Calculated properties

famatinite Cu3SbS4 in I-42m, +0.75% equibiaxial strain in (001) by PBEsol -> V/N 19.2 Å³ per atom; vs experiment: unstrained Cu3SbS4 (I-42m): volume 19.55 Å³/atom (diffraction)
rocksalt InN by LAK -> V/N 13.0 Å³ per atom; vs experiment: InN (P63mc): volume 15.39 Å³/atom (diffraction)